Calculated properties

According to r2SCAN, KCo₂Se₃ (P2₁/m) has a largest atomic moment of 2.14 μB, a magnetisation of 0.00 T and a lead of parallel spins over the best other order of -36 meV per magnetic atom.
At the r2SCAN level, ZrTa₂C (Cmmm) shows a bulk modulus of 188 GPa.
According to RPBE, the antiperovskite Nd₃InN(100) surface (slab: large) has an adsorption energy of N by RPBE of -1.98 eV.
At the r2SCAN level, ErFe₆Al₆ (Immm) shows a volume of 14 Å³/atom.
At the r2SCAN level, La₂NiSi (Amm2) shows a density of 6.26 g/cm³, an energy above competing phases of 33 meV/atom, a cohesive energy of 4.87 eV/atom and a states at Fermi level of 0.66 per eV per atom.
At the r2SCAN level, the Ba₂CaWO₆(112) surface (I4/m) shows a surface energy of 1.1 J/m2.
According to r2SCAN, ScMoO₄ (C2/m) has a formation energy of -2.8 eV/atom.
According to r2SCAN, SrZn5 (Pnma) (remark: another defect is cheaper) has an energy of the cheapest swap of two unlike atoms of 3.37 eV.
According to HSE06, KTe (P6₃/mmc) has a calculated band gap of 0.0 eV.
At the r2SCAN level, the ordered Ba₀.₈₇₅Sr₀.₁₂₅PtTeO₆(101̄1) surface (P312) (remark: may be polar) shows a surface energy of 1.1 J/m2.
According to r2SCAN, Mn₇Os₃ (P2₁) has a volume of 14 Å³/atom.
According to r²SCAN+rVV10, Ag2S (Cmcm) has a volume of 19 Å³/atom. Experimentally, Ag2S (P21/c) has a volume of 17.97 Å³/atom (diffraction).
At the r2SCAN level, YSb₃Te₆ (P2₁/m) shows a calculated band gap of 0.5 eV.
According to r2SCAN, Y₂Ga₇ (P3̄m1) has a bulk modulus of 79 GPa.
According to r2SCAN, ScCoAl (Amm2) has a formation energy of -0.4 eV/atom.
According to r2SCAN, Zr₅Sn₄ (P6₃/mcm) has a volume of 22 Å³/atom.
At the G₀W₀@r²SCAN level, Bi₂AsS₂ (C2/m) shows a calculated band gap by G0W0 of 0.76 eV.
At the r2SCAN level, afwillite (Ca₃Si₂O₆(OH)₂·2H₂O) shows a bulk modulus of 76 GPa.
At the r²SCAN+rVV10 level, PdAu₃ (I4/mmm) shows a density of 17.51 g/cm³, an energy above competing phases of -2 meV/atom, a cohesive energy of 4.06 eV/atom and a states at Fermi level of 0.30 per eV per atom.
According to r2SCAN, scheelite-type CaMoO₄ has a density of 4.27 g/cm³, an energy above competing phases of -186 meV/atom and a cohesive energy of 5.93 eV/atom. In experiments on it, the density is 4.28 g/cm³ (scheelite).
At the HSE06 level, Ba₃In₂O₆ (I4/mmm) shows a calculated least direct gap of 2.84 eV and a calculated band gap with spin-orbit coupling of 2.10 eV. Experiment gives it a band gap of 2.8 eV (tetragonal, powder).
According to DD-RSH-CAM with spin-orbit coupling, ZnSbO3 (R3) has a calculated band gap of 2.9 eV.
According to r²SCAN+rVV10, ordered Mg₀.₅Zn₀.₅S (Pna2₁) has a formation energy of -1.3 eV/atom.
At the the RPA on formation and cohesion (on r²SCAN's orbitals) level, Co₂AlGe₂ (P3̄m1) shows a cohesive energy by the RPA of 4.11 eV per atom.